First-principles data

Within HSE06@PBE, O$_{i}^{0}$ in beta-silicon nitride [P6$_3$/m, #176] (28-atom cell) is found to have a calculated largest energy gap near the Fermi level of 5.199 eV and a calculated HOMO-LUMO gap of 5.199 eV. Experiment gives undoped Si3N4 (γ, spinel, Fd-3m) a band gap of 5.05 eV (direct).

Sn$_{Si}$ (site 2 of 4) in silicon [P$\bar{1}$, #2] (1 in 32) was studied in SCAN, where its calculated largest energy gap near the Fermi level equals 0.580 eV and its calculated HOMO-LUMO gap equals 0.580 eV. As measured, undoped Si (cubic, Fd-3m) has a band gap of 1.12 eV (298 K).

Within GFN1-xTB (tight binding), Bi$_{Mo}$ in MoWSe$_4$ [P$\bar{6}$m2, #187] (under +2.4% of biaxial strain in the (0001) plane, 1 in 4) is found to have a calculated largest energy gap near the Fermi level of 0.219 eV and a calculated HOMO-LUMO gap of 0.000 eV. In the lab, Mo0.5W0.5Se2 (monolayer, P63/mmc) shows an optical gap of 1.57 eV (monolayer, 300 K, photoluminescence).

Hf$_{Ti}^{0}$ in hafnium titanate [P2$_1$, #4] (24-atom cell) was studied in PBE, where its calculated largest energy gap near the Fermi level equals 2.697 eV and its calculated HOMO-LUMO gap equals 2.697 eV. Experiment gives HfTiO4 (orthorhombic, Pbcn) an optical gap of 3.42 eV (film, as deposited, indirect allowed transition, XPS Hf:Ti 0.48:0.52, optical absorption).

Within PBEsol, Ga substituting for Cd in Cd4HgTe5 [I-4] (1 in 12) is found to have a calculated largest energy gap near the Fermi level of 0.213 eV and a calculated HOMO-LUMO gap of 0.000 eV. In experiments on undoped Cd4HgTe5 (alloy, F-43m), the band gap is 1.05 eV (300 K, optical transmission).

Within PBEsol, Al$_2$Mg$_3$O$_6$ [R3m, #160] is found to have a calculated largest energy gap near the Fermi level of 3.583 eV and a calculated HOMO-LUMO gap of 3.583 eV.

Within HSE06, N$_{C}$ in LiC [Immm, #71] (1 in 16) is found to have a calculated largest energy gap near the Fermi level of 4.090 eV and a calculated HOMO-LUMO gap of 0.000 eV.

AlGa$_2$As$_2$Sb [Cm, #8] was studied in HSE06@PBE, where its calculated largest energy gap near the Fermi level equals 1.125 eV and its calculated HOMO-LUMO gap equals 1.125 eV.

Within WC, Mg$_{Li}$ (next to 6 Li, 3 P and 3 Sb) in LaLi$_3$PSb [P3m1, #156] (8.33% Mg) is found to have a calculated largest energy gap near the Fermi level of 0.255 eV and a calculated HOMO-LUMO gap of 0.000 eV.

S$_{Se}^{0}$ in SnTiS$_3$Se [P3m1, #156] (24-atom cell) was studied in HSE06, where its calculated largest energy gap near the Fermi level equals 0.631 eV and its calculated HOMO-LUMO gap equals 0.631 eV.

A neutral Sn vacancy (site 3 of 3) in Sn3GeO8 [Pmmm] (24-atom cell) was studied in PBE, where its calculated largest energy gap near the Fermi level equals 1.051 eV and its calculated HOMO-LUMO gap equals 0.000 eV.

Within PBEsol, disilicon dinitride oxide [Cmc2$_1$, #36] is found to have a calculated largest energy gap near the Fermi level of 4.774 eV and a calculated HOMO-LUMO gap of 4.774 eV.